Simulation summary

When the (0 1 0) surface plane of monoclinic ReFeO₅ (Cc) is calculated with r2SCAN+U+rVV10, the ionisation energy is 7.23 eV.
When monoclinic BiO(HCO₃) (P2₁/c) is calculated with r2SCAN+rVV10, the mass density is 6.28 g/cm3, the energy above the lowest-energy combination of other phases is 12 meV atom⁻¹ and the cohesive energy per atom is 4.82 eV/atom.
When rock-salt ZnO is calculated with a search for surface states (r2SCAN), the computed extent of unoccupied surface states into the band gap is 0.06 eV, the computed band gap narrowing due to occupied surface states is 0.07 eV and the computed energy range of the band gap covered by surface states is 0.14 eV.
We ran r2SCAN+rVV10 on the (001) surface of CsBeAlTe3 (C2/c) and found that its specific surface energy is 0.23 J/m².
When the (0001) surface plane of rhombohedral As₂S₉ (R32) is calculated with r2SCAN+rVV10, the specific surface energy is 0.03 J/m².
When Zr2Se3S3 (Pm) is calculated with r2SCAN, the mass density is 4.57 g/cm3 and the cohesive energy per atom is 4.79 eV/atom.
Experimentally, Ca2GeO4 (Pnma) has a volume of 14.46 Å³/atom (295 K, diffraction). We ran r2SCAN on orthorhombic Ca₂GeO₄ (Pbca) and found that its average volume per atom is 11.7 Å³ per atom.
We ran B3LYP on triclinic BeZn₁₁Cd₁₁CaO₂₄ (P1) and found that its computed bandgap energy is 2.10 eV.
We ran r2SCAN on half-Heusler BiIrHf and found that its bulk modulus B0 is 151 GPa.
We ran r2SCAN on PbHf7O15 (P21) and found that its mass density is 10.01 g/cm3, its energy above the lowest-energy combination of other phases is 38 meV atom⁻¹ and its cohesive energy per atom is 7.45 eV/atom.
We ran r2SCAN on the (1 1 0) surface plane of tetragonal CuRhMg₂Sb₂ (I-42d) (remark: on (110), nearest to Rh) and found that its energy barrier for dissociating gaseous H₂ on the surface (r²SCAN) is 0.03 eV.
We ran r2SCAN on the (10-11) surface plane of rhombohedral AlNiCo₃Si₃ (R3) (remark: on the CoAl side of (10−11), next to Al and Co) and found that its r2SCAN final-state (FS) energy of CH₄ split into neighbouring adsorbates is -0.19 eV.
We ran r2SCAN on the (11-23) surface plane of hexagonal LiB₂ (P6/mmm) and found that its specific surface energy is 0.38 J/m².
When β-V2N (P-31m) is calculated with r2SCAN, the computed bandgap energy is 0.00 eV.
When cubic Be₇Ni₁₆Dy₆ (Fm-3m) is calculated with r2SCAN, the bulk modulus B0 is 122 GPa.
We ran r2SCAN+rVV10 on tetragonal SnZn₂₃Te₂₄ (P-4m2) and found that its total magnetic moment per atom is 0.00 μB per atom.
When gray tin (Sn) is calculated with r2SCAN+rVV10, the total magnetic moment per atom is 0.00 μB per atom.
When orthorhombic Au₃Ta₁₆Ge₃C₈ (Imm2) is calculated with r2SCAN, the formation energy from the elements is -0.53 eV/atom.
When tetragonal GdLa₂₃O₃₂Cl₈ (P4mm) is calculated with r2SCAN (remark: the magnetic order is undecided), the maximum atomic magnetic moment μ_max is 6.81 Bohr magnetons, the spontaneous magnetization is 0.07 T and the energy by which FM order is favored over the best competing order is 0.0 meV per magnetic atom.
When the (100) surface of BiRe2O6 (C2/c) is calculated with r2SCAN (remark: on (100), nearest to O), the energy barrier for dissociating gaseous H₂ on the surface (r²SCAN) is 0.57 eV, the ΔE‡_diss(H₂*, r²SCAN) is 0.66 eV and the transition-state energy ETS for dissociative adsorption of H₂ (r²SCAN) is 0.57 eV.
When the (010) surface of Sr5NiPd2Zn2 (Cmc21) (no spin) is calculated with r2SCAN, the specific surface energy is 0.36 J/m².
When the (0001) surface of CsRhGeSe2S2 (R3) is calculated with r2SCAN, the specific surface energy is 0.07 J/m².
When the (1 0 1) surface plane of orthorhombic Ru₂ThSi₂ (Fddd) is calculated with r2SCAN, the specific surface energy is 1.55 J/m².
Measurements on MnAl (phase not stated) find a formation enthalpy of -43.4 kJ/mol, or -0.225 eV/atom. We ran r2SCAN on MnAl (I41/amd) and found that its formation energy from the elements is -0.29 eV/atom.